First-principles data

crystal; symmetry; theory; calculated energy band gap [eV]; measured
cubic Lu2Ge2O7; -; G0W0 with spin-orbit coupling; 5.8; -
triclinic AcSc7In8F48; P-1; r2SCAN0; 9.4; -
tetragonal Sr4As2Te; I-42d; hybrid DFT (HSE06); 2.2; -
monoclinic La2Ti3O9; Cm; hybrid DFT (HSE06); 3.7; -
orthorhombic CdAl2SiP4; Pmn21; hybrid DFT (HSE06); 2.4; -
monoclinic BiCdO2Br; P21/m; r2SCAN+D4; 3.0; BiCdO2Br (alloy, I4/mmm): band gap 2.76 eV (nanostructure, diffuse reflectance)
tetragonal Zn2PBr; I-42d; hybrid DFT (HSE06); 2.7; -
tetragonal BaInI2F; P4/nmm; HSE06 with spin-orbit coupling; 2.7; -
tetragonal In2WO6; P42/mnm; DFT (LDA); 1.5; -
orthorhombic CuHgI3; C2221; HSE06 with spin-orbit coupling; 1.6; -
triclinic Sr2AgGe3(PO4)6; P1; r2SCANh; 1.4; -
tetragonal SrEuCu4O8; I-4m2; hybrid DFT (HSE06); 0.0; -